First-principles data

Calculations on Ni2Pt2GeSi3 in Pm (+1.6% uniaxial strain along [010], other dimensions held) with RPBE (remark: doubtful: the k-mesh, or the interpolation on it, may be too coarse) yield a N(E) within ~0.2 eV of E$_F$ of 0.312 states/eV per atom.
With optB88-vdW, we obtain for GaCN$_2$ in P6$_3$/mmc (remark: doubtful) a N(E) within ~0.2 eV of E$_F$ of 0.154 states/eV per atom.
With DFT (PBE), we obtain for alpha-cristobalite germanium oxide (-0.8% biaxial strain in the (001) plane) a strain energy per atom of 0.413 meV atom⁻¹ and an average in-plane stress (tensile positive) of -0.337 GPa.
Calculations on Na2TaNO6 in R32 with PET-MAD-S 1.6 (machine-learned potential) (remark: without LO-TO splitting) yield a maximum zone-center phonon frequency (no LO-TO splitting) of 1320 cm⁻¹.
With PET-OMat-S+D3(BJ) (machine-learned potential), we obtain for In$_3$GaN$_4$ in P$\bar{4}$3m (-0.75% biaxial strain in the (001) plane) a strain energy per atom of 0.868 meV atom⁻¹ and an average in-plane stress (tensile positive) of -1.286 GPa.
Calculations on LaCuOSe (lanthanum copper oxyselenide) in P4/nmm (+2% biaxial strain in the (001) plane) with PET-OMAD-S (machine-learned potential) yield a mean atomic volume of 17.9 Å³ per atom. In the lab, unstrained LaCuOSe (P4/nmm) shows a volume of 18.19 Å³/atom (diffraction).
With DFT (PBEsol), we obtain for Mo$_6$FeSe$_8$ in R$\bar{3}$ a density of 7.354 g/cm3, a mean NN distance of 2.494 Å, a lattice parameter a of 9.471 Å, a c lattice constant of 11.02 Å and a mean Fe-site bond distance (CN = 2) of 2.376 Å.
With PET-OMat-S (machine-learned potential), we obtain for a sheet of NbSSe (remark: without LO-TO splitting) a maximum zone-center phonon frequency (no LO-TO splitting) of 351 cm⁻¹.
Calculations on BaSrHf2O6 in Imm2 (at 20 GPa) with r2SCAN meta-GGA yield a relative volume change of -9.383 %.
With DFT (PBE), we obtain for a sheet of SbVC$_2$ (remark: without LO-TO splitting) a maximum zone-center phonon frequency (no LO-TO splitting) of 719 cm⁻¹.
With DFT (PBEsol), we obtain for Sr2ScNbO6 in Amm2 a lattice parameter a of 8.064 Å, a cell parameter along the b axis of 5.720 Å, a c lattice constant of 5.747 Å, a density of 5.125 g/cm3, a mean NN distance of 2.092 Å and a shortest O–neighbor distance in the first coordination shell of 1.907 Å.
Calculations on CoAgAl in P3m1 with DFT (PBE) yield a N(E) within ~0.2 eV of E$_F$ of 0.747 states/eV per atom, an average band velocity magnitude at E$_F$ of 3.134 10⁵ m/s, a spin polarization near the Fermi level of -47.47 % and a highest spin magnetic moment among all atomic sites of 1.170 μB.